First-principles data

revPBE predicts that FeGe2 [I4/mcm] has a formation enthalpy of -0.04 eV/atom.

r2SCAN predicts that Heusler Mn₂VGa [#225] has a formation enthalpy of -0.31 eV/atom.

r2SCANh predicts that orthorhombic cesium silver fluoride (Cs₂AgF₄) [#64] has a calculated band gap of 1.98 eV. As measured, Cs2AgF4 (phase not stated) has an optical gap of 2.2 eV (charge-transfer absorption, optical absorption).

PBEsol gives Heusler Co₂TiSn a formation enthalpy of -0.41 eV/atom. Experimentally, it has a formation enthalpy of -154 kJ/mol, or -0.398 eV/atom (powder, 298 K, high-temperature direct synthesis calorimetry).

SCAN gives corundum-type Ti₂O₃ a lattice parameter along the a axis of 5.090 Å and a unit cell dimension c of 13.715 Å. In the lab, it shows a = 5.155, c = 13.61 Å (corundum).

BLYP gives cubic intermetallic Fe₃Al [#225] a net magnetization of 1.50 μB/atom. In experiments on it, the saturation moment per atom is 1.3 μB.

revPBE+D3 predicts that cubic perovskite BaZrO₃ (remark: the highest of several) has a LO phonon frequency at Γ of 682 cm⁻¹.

an optimally tuned hybrid with spin-orbit coupling predicts that 1T-ZrSe₂ (cell and ions relaxed in r2SCAN+rVV10) has a calculated smallest direct gap of 1.74 eV. In the lab, it shows a smallest direct gap of 1.61 eV.

r2SCAN-L predicts that TiS3 [P21/m] has a formation enthalpy of -1.11 eV/atom.

HSE06 predicts that monoclinic tantalum chloride (TaCl₃) [#12] has a m_spin(Ta) of 0.00 Bohr magnetons.

HSEsol predicts that cubic gadolinium gallium oxide (Gd₃Ga₅O₁₂) [#230] has a lattice parameter along the a axis of 12.275 Å. Experimentally, it has a = 12.376 Å (garnet, high-purity stoichiometric).

r2SCAN+D3 predicts that δ-NbN has a C33 of 733 GPa, a C44 of 74.8 GPa and a C66 of 74.8 GPa. In the lab, it shows a C44 of 117 GPa (295 K, neutron scattering).

r2SCAN+rVV10 gives lithium fluoride (LiF) a static relative permittivity of 8.1. As measured, it has a static permittivity of 8.9 (table mostly at 300 K).

r2SCAN predicts that bowieite (Rh₂S₃) has a cohesive energy (Ec) of 4.56 eV/atom. When Rh2S3 (Pbcn) is measured, the cohesive energy is 4.61 eV per atom.

SCAN gives orthorhombic Li₂GeO₃ [#36] a C33 of 145 GPa, a C44 of 55.5 GPa and a C66 of 37.8 GPa.

BLYP predicts that orthorhombic K₂SO₄ [#62] has a calculated band gap of 4.97 eV.

r2SCAN gives Sr2Nb2O7 [Cmc21] (remark: with the DFT code's ε∞) a static relative permittivity of 47.7. When it is measured, the static permittivity is 48 (at 10 kHz).

PBE+U gives CdCl2-type CoCl2 [R-3m] a static relative permittivity of 5.2.

MS2 gives zircon-type LuPO₄ a modulus of elasticity in shear (isotropic) of 73.2 GPa, a Young's modulus of a randomly oriented polycrystal of 191 GPa, an orientation-averaged Poisson's ratio of 0.306, a C11 of 300 GPa, a C12 of 33.9 GPa and a C13 of 114 GPa. Experimentally, LuPO4 (I41/amd) has a shear modulus of 73.3 GPa (Hill average of elastic constants measured by Brillouin scattering), a Young's modulus of 192.1 GPa (Hill average of elastic constants measured by Brillouin scattering), a Poisson's ratio of 0.31 (Hill average of elastic constants measured by Brillouin scattering), a C11 of 320 GPa (Brillouin scattering), a C12 of 36 GPa (Brillouin scattering) and a C13 of 115 GPa (Brillouin scattering).

PBE gives scheelite-type BaWO4 [I41/a] a frequency of the highest optical mode at Γ with LO–TO splitting of 904 cm⁻¹.

r2SCANh predicts that rhombohedral barium vanadium oxide (Ba₃V₂O₈) [#166] (remark: the highest polar mode's) has a TO phonon frequency at Γ of 890 cm⁻¹.

LAK predicts that rutile CrO₂ [#136] has a longitudinal sound speed of 9.06 km s⁻¹, a shear wave velocity of 4.89 km s⁻¹ and a Debye temperature θD of 746 K.

r2SCAN gives cubic NaClO₃ [#198] a static relative permittivity of 5.1. In the lab, it shows a static permittivity of 5.76 (301 K, unclamped, at 1 kHz).

RPBE gives tetragonal SrMg₃SiN₄ [#88] a mean atomic volume of 13.1 A^3/atom. Experiment gives it a volume of 12.40 Å³/atom (293 K, diffraction).